Benchmark for C21H21ClO3Sn (R3)

Volume
- lab: 10.69 Å³/atom (293 K, diffraction)
- calculated, r2SCAN+rVV10: 10.05 Å³/atom